DFT results

TiGeO4 (Cmmm)
functional: r2SCANh
heat of formation: -2.58 eV per atom

Al15Mg2Sr2 (R-3m, No. 166)
functional: r2SCAN meta-GGA
heat of formation: -0.11 eV per atom

ordered Cd0.2Zn0.8Se (I-4, No. 82)
functional: r2SCAN+rVV10
heat of formation: -0.80 eV per atom

Bi2PdCa (P4/nmm, No. 129)
functional: r2SCAN meta-GGA
heat of formation: -0.60 eV per atom

FePb31Se32 (Fmm2, No. 42)
functional: r2SCAN+rVV10
heat of formation: -0.65 eV per atom

Cu2AlBO4 (I-4)
functional: r2SCAN meta-GGA
heat of formation: -1.86 eV per atom

SrBa5O6 (C2/m, No. 12)
functional: r2SCAN+rVV10
heat of formation: -2.85 eV per atom

In3CuMg4 (P4/mmm, No. 123)
functional: r2SCAN meta-GGA
heat of formation: -0.11 eV per atom

scandium disilicate (P-1, No. 2)
functional: r2SCAN meta-GGA
heat of formation: -3.36 eV per atom

Cu7TlSb8F48 (Fm-3m, No. 225)
functional: r2SCAN meta-GGA
heat of formation: -2.18 eV per atom

Pt7Rh16Mo (Cm, No. 8)
functional: r2SCAN meta-GGA
heat of formation: -0.07 eV per atom

Mg2GeSiN4 (I-42m, No. 121)
functional: HSE06 hybrid DFT
heat of formation: -0.82 eV per atom

Er2TeS2 (Pnma)
functional: r2SCAN+rVV10
heat of formation: -2.09 eV per atom

ZrTi15N16 (Im-3m)
functional: r2SCAN meta-GGA
heat of formation: -1.93 eV per atom

Ir5Hf3B2 (P4/mbm, No. 127)
functional: GGA-PBEsol
heat of formation: -0.82 eV per atom

SbAs3Se6 (P-1, No. 2)
functional: r2SCAN+rVV10
heat of formation: -0.16 eV per atom

Ta2FeAl3 (P63/mmc)
functional: r2SCAN meta-GGA
heat of formation: -0.37 eV per atom

MoCu2O4 (Fddd, No. 70)
functional: r2SCANh
heat of formation: -1.36 eV per atom

Y27NaB53 (P-6m2, No. 187), spin-unpolarized
functional: r2SCAN meta-GGA
heat of formation: -0.56 eV per atom

Ag3In2P3O12 (C2/c, No. 15)
functional: r2SCAN+rVV10
heat of formation: -1.89 eV per atom

clinopyroxene CaZnGe2O6 (C2/c)
functional: r2SCAN meta-GGA
heat of formation: -2.14 eV per atom

SrAl2Ge2O8 (P-3)
functional: HSE06 hybrid DFT
heat of formation: -2.56 eV per atom

ZnBa4Si3 (Amm2, No. 38)
functional: r2SCAN meta-GGA
heat of formation: -0.43 eV per atom

famatinite-type Cu3SbSe4
functional: r2SCAN meta-GGA
heat of formation: -0.24 eV per atom
measured: formation enthalpy = -178.6 kJ/mol, or -0.2314 eV/atom (powder, 298 K, EMF)